Calculated properties

| crystal | symmetry | system | method | remark | result | expt. |
|---|---|---|---|---|---|---|
| cubic W | Im-3m | substitutional Zr solute on the W site at a coherent (112) twin boundary | PBEsol on r2SCAN geometries | not checked against measurements | ΔE_seg (site adjacent to the fault plane, nearest position, negative = segregation favored) -0.048 eV | - |
| RuO4 on CsCl-structured RuSi(110), mixed Ru/Si termination | - | - | RPBE//rev-vdW-DF2 | the same calculation in rev-vdW-DF2 missed its lab check | E_ads (negative if bound) -3.15 eV; formation energy relative to Ru(s), H2O(g) and H2(g) 2.83 eV | - |
| (2×2)-O/Ru(0001) (0.25 ML, hcp hollow) | - | Si atom (bonded to 3 H and N, and to Ru of the surface) of intact adsorbed SiH3(NiPr2), surface coverage 0.99 nm⁻² | r2SCAN ΔSCF on r2SCAN+rVV10 geometries | not checked against measurements; at best metastable, as a reacted form is lower | shift in Si 2p3/2 binding energy from that of Si bonded to 3 H and N in SiH3(NiPr2) vapor, after adding the surface's pre-adsorption work function -0.67 eV; initial-state part of the Si 2p3/2 shift (relative to Si bonded to 3 H and N in gaseous SiH3(NiPr2), after adding the adsorbate-free surface's work function) 1.73 eV; final-state (screening) part of the Si 2p3/2 shift (relative to Si bonded to 3 H and N in gaseous SiH3(NiPr2), after adding the adsorbate-free surface's work function) -2.40 eV | - |
| amorphous In-Ga-Zn-O (In:Ga:Zn = 5:1:3) | - | O atom (bonded to 3 In; 3.06 Å from the defect) at interstitial H (charge +1; as a hydroxyl; nearest metals In at 2.5 Å, In at 2.5 Å, In at 3.0 Å, In at 3.0 Å and In at 3.0 Å) | LAK on r2SCAN geometries | such values missed their lab check; a learned potential made the glass | ¹⁷O quadrupolar coupling constant C_Q 5.79 MHz | - |
| intermediate in the gas-phase ligand-exchange reaction B(CH3)3 + BH3 → BH(CH3)2 + BH2CH3 | - | singlet, both breaking and forming bonds present | PW6B95-D3(BJ)//ωB97X-D3(BJ) | not checked against measurements | enthalpy minus the summed enthalpies of the isolated reactants, all at 298 K -84.6 kJ/mol | - |
| alpha-AlF3 (01-12), 5-fold coordinated site | - | ligand transfer F* + AlCl(CH3)2 → CH3* + AlFCl(CH3), which hands CH3 to a top Al atom (originally bonded to 5 F), simulation cell with a 1.92 nm² cross-section parallel to the surface | ωB97M-V//r2SCAN+rVV10 | not checked against measurements | E_ads of the reactant prior to reaction (more negative = stronger binding) -2.14 eV; E_rxn, isolated reactants to isolated products 0.84 eV; energy of the adsorbed product state with respect to the separated reactants -1.95 eV; E_des of the gaseous product 2.80 eV | - |
| dimerized Si(100) (2×1) carrying 6.8 Cl atoms/nm² on former H sites of an adlayer of one H per dimer atom | - | recoil ejection of Cl from the surface, T = 0 K, cell area A = 1.18 nm², E_recoil = 5.111 eV, outward and ⊥ surface, outermost Cl bound to 1 surface Si, single trajectory | r2SCAN molecular dynamics | - | Cl rise (t = 10.13 fs) 0.51 Å; Cl rise (t = 22.51 fs) 1.04 Å; Cl rise (t = 38.02 fs) 1.57 Å; Cl rise (t = 58.61 fs) 2.08 Å; Cl rise (t = 82.46 fs) 2.53 Å | - |
| Si(OH)2 + H⁺ dissociation channel of isolated SiH(OH)2⁺ | - | - | ωB97M-V//ωB97X-D3(BJ) | not checked against measurements | 0 K dissociation energy 8.29 eV | - |
| an O vacancy in amorphous In-Ga-Zn oxide (In:Ga:Zn = 1:4:1) | - | mean over sites, Fermi level at the conduction band minimum, against ½O2 | HSE06 (relaxed in HSE06) | a learned potential made the glass; not checked against measurements | charged-state formation energy (q = +2) 4.13 eV | - |
| clean GaSb(110) surface | - | reaction P (adatom) + Sb (top layer) → P (top layer) + Sb (adatom) (an adatom's exchange into the top layer), cell cross-section 1.58 nm² parallel to the surface | HSE06-D3(BJ)//r2SCAN+rVV10 | not checked against measurements | reaction energy (negative = exothermic) -0.18 eV | - |
| Me2NNH2 adsorbed on hydroxylated α-Al2O3(0001), with 15.3 bridging OH per nm² | - | molecularly adsorbed at 0.73 per nm² | RPBE-D3//r2SCAN+rVV10 | not checked against measurements | adsorption energy E_ads (negative = exothermic) -0.84 eV | - |
| imidazole adsorbed on dried amorphous SiO2, with strained, exposed Si and 1.4 free OH per nm² | - | coverage 0.69 per nm², intact | r2SCAN+rVV10 | one small patch, and a learned potential made the glass; the surface is metastable, as it has a lower form | energy cost of deforming the surface to its adsorbed geometry 1.15 eV; distortion energy of the adsorbate, E_dist,ads 0.09 eV; interaction energy of the deformed adsorbate and surface -3.20 eV; non-local van der Waals contribution to the adsorption energy -0.24 eV | - |
| OH-terminated m-ZrO2(-111) (4.5 bridging OH nm⁻²) | - | surface Zr atom (bonded to 6 O; 1.7 Å below the surface's top heavy atom; one of 3 alike) | r2SCAN+rVV10 | - | distance from Zr to its nearest bonded O neighbour 1.98 Å; longest Zr–O bond length 2.32 Å | - |
| gas-phase reaction Al(CH3O)Cl2 → Al(CH3O)Cl + Cl | - | - | ωB97M-V//PBE0-D3(BJ) | not checked against measurements | enthalpy change for the reaction at 298 K 497.3 kJ/mol | - |
| low-density amorphous InGaZnO4 (4.75 g/cm³) with one O atom replaced by F | - | O site with d(O–Ga) = 1.81 Å and d(O–In) = 2.05, 2.21 Å in the defect-free cell | HISS | a learned potential made the glass; not checked against measurements; one site in one model; may include the glass's own relaxation | (+/-) CTL below the CBM -0.08 eV | - |
| bare Mo(110) | - | ordered monolayer of the alkyne C14H26 (R-C≡CH → RCC* + ½ H2, R = dodecyl), 4.77 molecules per nm², 1 per cell | rev-vdW-DF2 | this kind of calculation missed its lab check; such changes were mostly too negative | work function shift relative to the uncoated surface -0.86 eV | - |
| hexagonal close-packed Ti | - | W substitutional | GGA-PBEsol | this method missed its lab check | defect relaxation volume -1.8 Å^3; slope of the defect formation energy versus biaxial strain in the (001) plane (tensile positive) 22 meV/%; dE_f/dε for uniaxial stress ∥ [100] (ε > 0 in tension, min. over orientations) -37 meV/%; dE_f/dε for uniaxial stress ∥ [100] (ε > 0 in tension, max. over orientations) 28 meV/% | - |
| atomic O adsorbed on GaN(0001), with H on three in four of the top Ga atoms | - | coverage 0.95 per nm², reacted: OH (with H from the surface, on Ga) | rev-vdW-DF2//r2SCAN+rVV10 | not checked against measurements; the slab has an unscreened polarization field; other products may be lower | reactive adsorption energy relative to the gas-phase molecule (negative = exothermic) -5.90 eV | - |
| Mo(CO)4(NH3)(g) dissociating to Mo(CO)3(NH3)(g) and CO(g) | - | - | ωB97M-V//ωB97X-D3(BJ) | not checked against measurements | bond dissociation energy (BDE) at 0 K 1.44 eV | - |
| an extra Al atom in hydrogenated amorphous silicon carbonitride (SiCN:H) with 39% H | - | charge +2, Fermi level at mid-gap, mean over cells' lowest sites | HSE06 on r2SCAN geometries | not checked against measurements; the glass is a bond-switching model; charge or spin leaves the guest in some cells; an electronic state is unsure; the glass settled further in some cells | solution energy with a gas-phase Al atom as reference -0.65 eV | - |
| Zn and Hf co-doped wurtzite AlN (16.7% and 16.7% of cation sites, respectively) | - | (0001) layer biaxially strained by -3%, one Al32Zn8Hf8N48 quasirandom cell, no configurational averaging | r2SCAN meta-GGA | the same calculation in r2SCAN+rVV10 missed its lab check | ε∞,⊥ 5.04; electronic contribution-only relative permittivity ε∞,33, 3 ∥ c 5.28 | - |
| amorphous In-Ga-Zn-O (In:Ga:Zn = 2:1:2) | - | O atom (bonded to 1 In, 1 Ga and 1 Zn; 2.68 Å from the defect) at an O vacancy holding one H (charge +1; as H on metal; the missing O was bonded to 3 In and 1 Zn; nearest metals Zn at 1.8 Å, In at 2.2 Å, In at 2.4 Å, In at 2.6 Å and In at 3.2 Å) | LAK on r2SCAN geometries | such values missed their lab check; a learned potential made the glass | ¹⁷O quadrupolar coupling constant C_Q 4.62 MHz | - |
| appearance of H⁺ from gaseous IrO2H under electron impact (co-products: IrO2 + 2 e⁻) | - | - | r2SCAN-D4//ωB97X-D3(BJ) | not checked against measurements | thermochemical threshold at 0 K 17.29 eV | - |
| cubic Al | Fm-3m | interstitial H paired with Mn substituting for Al, supercell of 108 sites, pair distance 4.36 Å, 1 shared host neighbour, H with 4 neighbouring Al | r2SCAN meta-GGA | - | shortest hydrogen-aluminum distance 1.85 Å | - |
| La_Hf–V_O pair at the 180° domain wall lying in the (100) plane of the polar o-phase (Pca2₁) of Hf0.5Zr0.5O2 | - | with the tetragonal pattern reversed and the polar layers in register, cations ordered in planes that alternate along c, charge +1, defect at (0, 0, 0) and (-0.25, -0.25, -0.25) of the non-polar parent's cell, 3-fold O site, one defect per 51 Å² of wall, wall moving with oxygen crossing the cation plane | PBEsol on r2SCAN+rVV10 geometries | not checked against measurements | Eb of the pristine domain wall (same wall area) 0.116 eV | - |
| Tl-substituted InGaZnO4 (R3m, 25% of the Ga sublattice, 3.1×10²¹ cm⁻³) | - | crystalline, Ga and Zn in distinct layers, ordered neutral dopants, lattice constants fixed at pristine r2SCAN values, SOC neglected | r2SCAN meta-GGA | not checked against measurements | conduction band velocity normalized to the undoped band's at the level one electron per dopant would reach (corrected for the dopant array's band folding) 0.89; fraction of spectral weight remaining in the unfolded conduction band at the one-electron-per-dopant filling level 71 %; site-projected CB weight on Tl (at the filling level for 1 electron/dopant) 25 %; percentage contribution of the replaced atom to the undoped conduction band, at the level it would fill to if each dopant gave one electron 4.3 % | - |
| dissociative attachment process e + PH2(OH) → H + PH(OH)⁻ in the gas phase | - | - | ωB97M-V//ωB97X-D3(BJ) | not checked against measurements | thermochemical threshold at 0 K 2.52 eV | - |
| cubic AlRu | Pm-3m | interstitial P atom, energetically preferred site, P with 2 Al and 4 Ru neighbors, referenced to P2 gas | r2SCAN+rVV10 on rescaled r2SCAN geometries | not checked against measurements | dissolution energy neglecting zero-point vibrations 1.73 eV; ZPE-corrected solution energy (ZPE from r2SCAN) 1.79 eV | - |
| aqueous [Zn(H3SiO4)(H2O)5]⁺ | - | octahedral, singlet, ligand bound by 1 O, protonated at O ×3; ligand, in any protonation state: silicate | B3LYP-D4/C-PCM with no outer waters | - | O-H bond distance (most positive H) 0.971 Å; zero-point energy 447.2 kJ/mol; zinc coordination number (CN) 6 | - |
| initial complex of AlF3 with SiCl4 on the gas-phase ligand-exchange pathway to AlClF2 + SiCl3F | - | multiplicity: singlet | PBE0-D3(BJ)//ωB97X-D3(BJ) | not checked against measurements | enthalpy minus the summed enthalpies of the isolated reactants, all at 298 K -40.4 kJ/mol | - |
| orthorhombic C2CoLu | Amm2 | lattice parameters a < b < c | r2SCAN meta-GGA | - | length of lattice vector a 3.435 Å; unit-cell edge length b 4.442 Å; c lattice constant 5.910 Å | a = 3.423, b = 4.489, c = 5.992 Å (orthorhombic CeNiC2-type, 298 K, Amm2 setting, single crystal XRD, on the paper's own axes) |
| (0001) surface of LaF3 | - | reaction La* + 3 F* + 2 CO(g) → La vacancy + LaF3(CO)2(g) at a top La atom (originally bonded to 9 F), simulation cell with a 1.33 nm² cross-section parallel to the surface | ωB97M-V//r2SCAN+rVV10 | not checked against measurements | overall reaction energy per atom removed 5.88 eV | - |